Simulation summary

Cd₂MgSe₃ [P3m1], +4.5% uniaxial strain along [1-100] by PET-OMAD-S (machine-learned potential) => energy relative to the unstrained cell 7.182 meV/atom, uniaxial stress, positive in tension 1.997 GPa
BaSrZr2O6 [Amm2], +1% uniaxial strain along [001] by rigid-ion Morse (force field) (remark: doubtful) => volume 15 Å³ per atom
In₂GaAlN₄ [Cm], -0.75% uniaxial strain along [100] by DFT-PBEsol => volume 13 Å³ per atom
Bi2S3, sheet, +3.6% biaxial strain in its plane by HSE06@PBE => ionization potential 6.9 eV
C15 YFe₂ [Fd3̄m], -4.5% biaxial strain in the (111) plane, other dimensions held by CHGNet 0.3.0 (machine-learned potential) => energy relative to the unstrained cell 53.60 meV/atom, mean in-plane stress, positive in tension -13.48 GPa
Mg2ZnO3 [P-3m1], -0.8% uniaxial strain along [1-100] by MACE-MPA-0 (machine-learned potential) => volume 10 Å³ per atom
L10 TiRh by DFT-PBE => volume 15 Å³ per atom [experiment: volume 14.60 Å³/atom (diffraction)]
Si₂CO₆ [C2], +2.4% uniaxial strain along [010], other dimensions held by DFT-PBE => mean electron mass 0.77 electron masses